Computed values

trigonal TiWNi2Zn2 [P-3m1]
functional: SevenNet-0 (machine-learned potential)
stiffness matrix element C44: 34.01 GPa
Poisson's ratio (Hill): 0.405
aggregate compressional wave velocity V_P: 4.587 km/s
transverse acoustic velocity v_T in polycrystalline form: 1.833 km/s
Debye temperature Θ_D from the average sound velocity: 259.7 K

FeCoSi4 [I422]
functional: PET-OMat-S (machine-learned potential)
stiffness matrix element C44: 85.37 GPa
max. Γ phonon freq. (computed cell): 410.9 cm^-1
Poisson's ratio (Hill): 0.277
aggregate compressional wave velocity V_P: 7.494 km/s
transverse acoustic velocity v_T in polycrystalline form: 4.165 km/s
Debye temperature Θ_D from the average sound velocity: 598.8 K

tetragonal AgGaI4 [I-4]
functional: MACE-MPA-0 (machine-learned potential)
stiffness matrix element C44: 5.87 GPa
Poisson's ratio (Hill): 0.242
aggregate compressional wave velocity V_P: 1.549 km/s
transverse acoustic velocity v_T in polycrystalline form: 0.904 km/s
Debye temperature Θ_D from the average sound velocity: 83.85 K

KGeP [P3m1]
functional: PET-OMat-S+D3(BJ) (machine-learned potential)
stiffness matrix element C44: 19.13 GPa
Poisson's ratio (Hill): 0.247
aggregate compressional wave velocity V_P: 4.516 km/s
transverse acoustic velocity v_T in polycrystalline form: 2.617 km/s
Debye temperature Θ_D from the average sound velocity: 296.6 K

tetragonal BeOsSn [I4mm]
functional: PBEsol
stiffness matrix element C44: 127.3 GPa
Poisson's ratio (Hill): 0.224
aggregate compressional wave velocity V_P: 5.172 km/s
transverse acoustic velocity v_T in polycrystalline form: 3.083 km/s
Debye temperature Θ_D from the average sound velocity: 419.3 K

SrCu2GeSi [I4mm]
functional: PET-OMat-S (machine-learned potential)
stiffness matrix element C44: 50.44 GPa
Poisson's ratio (Hill): 0.246
aggregate compressional wave velocity V_P: 4.878 km/s
transverse acoustic velocity v_T in polycrystalline form: 2.831 km/s
Debye temperature Θ_D from the average sound velocity: 356.2 K

rhombohedral Cd3Zn2SSe4 [R3m]
functional: SevenNet-l3i5 (machine-learned potential)
stiffness matrix element C44: 14.29 GPa
Poisson's ratio (Hill): 0.349
aggregate compressional wave velocity V_P: 3.769 km/s
transverse acoustic velocity v_T in polycrystalline form: 1.813 km/s
Debye temperature Θ_D from the average sound velocity: 203.3 K

rhombohedral Sc3Bi2 [R-3m]
functional: PET-OMat-S (machine-learned potential)
stiffness matrix element C44: 30.84 GPa
Poisson's ratio (Hill): 0.296
aggregate compressional wave velocity V_P: 3.460 km/s
transverse acoustic velocity v_T in polycrystalline form: 1.861 km/s
Debye temperature Θ_D from the average sound velocity: 205.6 K

tetragonal LiBrF4 [I-4]
functional: PET-MAD-S 1.6 (machine-learned potential)
remark: doubtful: it relaxed to a cell whose proportions differ from the given one's by over 8%
stiffness matrix element C44: 4.63 GPa
Poisson's ratio (Hill): 0.326
aggregate compressional wave velocity V_P: 3.120 km/s
transverse acoustic velocity v_T in polycrystalline form: 1.586 km/s
Debye temperature Θ_D from the average sound velocity: 215.6 K

TaRhRu [P63/mmc]
functional: PET-OMat-S (machine-learned potential)
stiffness matrix element C44: 42.53 GPa
Poisson's ratio (Hill): 0.358
aggregate compressional wave velocity V_P: 5.009 km/s
transverse acoustic velocity v_T in polycrystalline form: 2.353 km/s
Debye temperature Θ_D from the average sound velocity: 317.1 K

tetragonal VFe2Rh [I4/mmm]
functional: MACE-MPA-0 (machine-learned potential)
stiffness matrix element C44: 102.9 GPa
Poisson's ratio (Hill): 0.336
aggregate compressional wave velocity V_P: 5.396 km/s
transverse acoustic velocity v_T in polycrystalline form: 2.680 km/s
Debye temperature Θ_D from the average sound velocity: 383.6 K

rhombohedral CsNa2P [R3m]
functional: MACE-MPA-0 (machine-learned potential)
stiffness matrix element C44: 5.22 GPa
Poisson's ratio (Hill): 0.239

NbMo [Fd-3m]
functional: PBEsol
stiffness matrix element C44: 66.82 GPa
direction-averaged Drude plasma frequency: 8.455 eV
direction-averaged ρλ: 6.149 10⁻¹⁶ Ω m²
Poisson's ratio (Hill): 0.334
aggregate compressional wave velocity V_P: 6.025 km/s
transverse acoustic velocity v_T in polycrystalline form: 3.011 km/s

trigonal BaGaSb [P3m1]
functional: LDA
stiffness matrix element C44: 36.37 GPa
Poisson's ratio (Hill): 0.268
aggregate compressional wave velocity V_P: 3.497 km/s
transverse acoustic velocity v_T in polycrystalline form: 1.970 km/s
Debye temperature Θ_D from the average sound velocity: 209.9 K

CdHgTe2 [I-42d]
functional: PBEsol
stiffness matrix element C44: 19.98 GPa
Poisson's ratio (Hill): 0.349
aggregate compressional wave velocity V_P: 2.963 km/s
transverse acoustic velocity v_T in polycrystalline form: 1.425 km/s
Debye temperature Θ_D from the average sound velocity: 146.7 K

tetragonal TaNi2Cu [I-4m2]
functional: EAM (force field)
stiffness matrix element C44: 93.99 GPa
Poisson's ratio (Hill): 0.334

tetragonal Zr3Ti2Zn [P4/mmm]
functional: PET-OMAD-S (machine-learned potential)
stiffness matrix element C44: 51.60 GPa
Poisson's ratio (Hill): 0.366
aggregate compressional wave velocity V_P: 4.520 km/s
transverse acoustic velocity v_T in polycrystalline form: 2.075 km/s
Debye temperature Θ_D from the average sound velocity: 260.5 K

tetragonal LaMg6Al2 [P4/mmm]
functional: PET-OMat-S (machine-learned potential)
stiffness matrix element C44: 31.48 GPa
Poisson's ratio (Hill): 0.256
aggregate compressional wave velocity V_P: 5.371 km/s
transverse acoustic velocity v_T in polycrystalline form: 3.077 km/s
Debye temperature Θ_D from the average sound velocity: 355.2 K

Hf4GaPbAs6 [I-42m]
functional: PET-OMat-S (machine-learned potential)
stiffness matrix element C44: 30.12 GPa
Poisson's ratio (Hill): 0.299
aggregate compressional wave velocity V_P: 4.078 km/s
transverse acoustic velocity v_T in polycrystalline form: 2.184 km/s
Debye temperature Θ_D from the average sound velocity: 267.5 K

tetragonal MgZr2Rh [P4mm]
functional: PET-MAD-S 1.6 (machine-learned potential)
stiffness matrix element C44: 62.18 GPa
Poisson's ratio (Hill): 0.281
aggregate compressional wave velocity V_P: 4.570 km/s
transverse acoustic velocity v_T in polycrystalline form: 2.524 km/s
Debye temperature Θ_D from the average sound velocity: 310.0 K

tetragonal V2W2CN [I-4m2]
functional: SevenNet-l3i5 (machine-learned potential)
stiffness matrix element C44: 62.19 GPa
Poisson's ratio (Hill): 0.377
aggregate compressional wave velocity V_P: 5.553 km/s
transverse acoustic velocity v_T in polycrystalline form: 2.470 km/s
Debye temperature Θ_D from the average sound velocity: 365.8 K

tetragonal Na2SeI4 [I4/mmm]
functional: HSE06
stiffness matrix element C44: -0.94 GPa

rhombohedral Mg2Co3Ga [R-3m]
functional: SevenNet-l3i5 (machine-learned potential)
stiffness matrix element C44: 36.87 GPa
Poisson's ratio (Hill): 0.329
aggregate compressional wave velocity V_P: 5.206 km/s
transverse acoustic velocity v_T in polycrystalline form: 2.627 km/s
Debye temperature Θ_D from the average sound velocity: 363.6 K

rhombohedral magnesium metasilicate [R32]
functional: PET-OMat-S (machine-learned potential)
stiffness matrix element C44: 116.5 GPa
Poisson's ratio (Hill): 0.257
aggregate compressional wave velocity V_P: 9.807 km/s
transverse acoustic velocity v_T in polycrystalline form: 5.612 km/s
Debye temperature Θ_D from the average sound velocity: 894.2 K
expt.: MgSiO3 (Pbca): Poisson's ratio = 0.215 (295 K, Voigt-Reuss-Hill average of measured elastic constants); MgSiO3 (bridgmanite, Pnma): transverse speed of sound = 6.69 km/s; MgSiO3 (perovskite, Pnma): longitudinal speed of sound = 10.7 km/s (300 K); MgSiO3 (phase not stated): Debye temperature = 710 K

trigonal NaLiSnF6 [P312]
functional: PET-MAD-S 1.6 (machine-learned potential)
stiffness matrix element C44: 40.02 GPa
Poisson's ratio (Hill): 0.274
aggregate compressional wave velocity V_P: 4.835 km/s
transverse acoustic velocity v_T in polycrystalline form: 2.699 km/s
Debye temperature Θ_D from the average sound velocity: 390.6 K

Y4Au3Li [P4/mmm]
functional: PET-MAD-S 1.6 (machine-learned potential)
stiffness matrix element C44: 26.05 GPa
Poisson's ratio (Hill): 0.313
aggregate compressional wave velocity V_P: 3.453 km/s
transverse acoustic velocity v_T in polycrystalline form: 1.802 km/s
Debye temperature Θ_D from the average sound velocity: 209.4 K

Ga2Al4P3Sb3 [P-4m2]
functional: PET-MAD-S 1.6+D3(BJ) (machine-learned potential)
stiffness matrix element C44: 46.78 GPa
Poisson's ratio (Hill): 0.265
empirically estimated Vickers hardness: 5.450 GPa
aggregate compressional wave velocity V_P: 5.288 km/s
transverse acoustic velocity v_T in polycrystalline form: 2.991 km/s
Debye temperature Θ_D from the average sound velocity: 342.4 K

rhombohedral SrCaNH [R3m]
functional: PET-OMAD-S (machine-learned potential)
stiffness matrix element C44: 64.95 GPa
Poisson's ratio (Hill): 0.080
aggregate compressional wave velocity V_P: 5.949 km/s
transverse acoustic velocity v_T in polycrystalline form: 4.019 km/s
Debye temperature Θ_D from the average sound velocity: 505.2 K

rhombohedral SrCdAsI [R-3m]
functional: PET-OMat-S+D3(BJ) (machine-learned potential)
stiffness matrix element C44: 8.96 GPa
Poisson's ratio (Hill): 0.266

tetragonal Ti2Ta2N3 [I4/mmm]
functional: PET-OMat-S (machine-learned potential)
stiffness matrix element C44: 140.1 GPa
Poisson's ratio (Hill): 0.261
aggregate compressional wave velocity V_P: 6.835 km/s
transverse acoustic velocity v_T in polycrystalline form: 3.890 km/s
Debye temperature Θ_D from the average sound velocity: 572.5 K

trigonal HgZn3Se2Te2 [P3m1]
functional: PBEsol
stiffness matrix element C44: 17.19 GPa
Poisson's ratio (Hill): 0.327
aggregate compressional wave velocity V_P: 3.524 km/s
transverse acoustic velocity v_T in polycrystalline form: 1.786 km/s
Debye temperature Θ_D from the average sound velocity: 199.6 K

rhombohedral ScAs3Te6 [R3m]
functional: PET-OMAD-S+D3(BJ) (machine-learned potential)
stiffness matrix element C44: 42.19 GPa
Poisson's ratio (Hill): 0.270